{"compound": "Bi1 Cu1 S2", "space_group": "I-42d", "method": "PBE", "average volume per atom [A^3/atom]": 25, "measured": "Bi1 Cu1 S2 (Pnma): volume = 21.85 Å³/atom (diffraction)"}
{"compound": "Ge7Si3", "space_group": "R3m", "system": "at 2 GPa", "method": "LDA", "average volume per atom [A^3/atom]": 21}
{"compound": "2H-NbS2", "space_group": "P63/mmc", "system": "under 2 GPa pressure", "method": "rev-vdW-DF2", "average volume per atom [A^3/atom]": 19}
{"compound": "Si5C4Sn", "space_group": "R3m", "system": "at 10 GPa", "method": "GFN1-xTB (tight binding)", "average volume per atom [A^3/atom]": 13}
{"compound": "As1 Ga3 Sb2", "space_group": "I-4m2", "system": "under biaxial strain of +1.5% in the (001) plane", "method": "LDA", "average volume per atom [A^3/atom]": 26}
{"compound": "IrSn2", "space_group": "Fm-3m", "system": "at 2 GPa", "method": "PET-OMat-S (machine-learned potential)", "average volume per atom [A^3/atom]": 22, "measured": "IrSn2 (Fm-3m) at ambient pressure: volume = 21.22 Å³/atom (diffraction)"}
{"compound": "Ga1 Lu1 O3", "space_group": "R3", "method": "MACE-MPA-0 (machine-learned potential)", "average volume per atom [A^3/atom]": 12}
{"compound": "Al1 La1 O4 Sr1", "space_group": "I4mm", "method": "r2SCAN", "average volume per atom [A^3/atom]": 13}
{"compound": "Al7 Co1 Ti4", "space_group": "Imm2", "system": "under biaxial strain of -1.5% in the (001) plane", "method": "AM05", "average volume per atom [A^3/atom]": 15}
{"compound": "ordered In0.5Ga0.25Al0.25As0.75P0.25", "space_group": "Cm", "system": "under biaxial strain of +2.4% in the (001) plane", "method": "PET-OMat-S (machine-learned potential)", "average volume per atom [A^3/atom]": 26}
{"compound": "Fe1 Mn1", "space_group": "P4/mmm", "system": "under biaxial strain of -1.5% in the (100) plane", "method": "PBEsol", "remark": "doubtful", "average volume per atom [A^3/atom]": 10}
{"compound": "cubic As2O3", "method": "rev-vdW-DF2", "average volume per atom [A^3/atom]": 16, "measured": "volume = 16.98 Å³/atom (diffraction)"}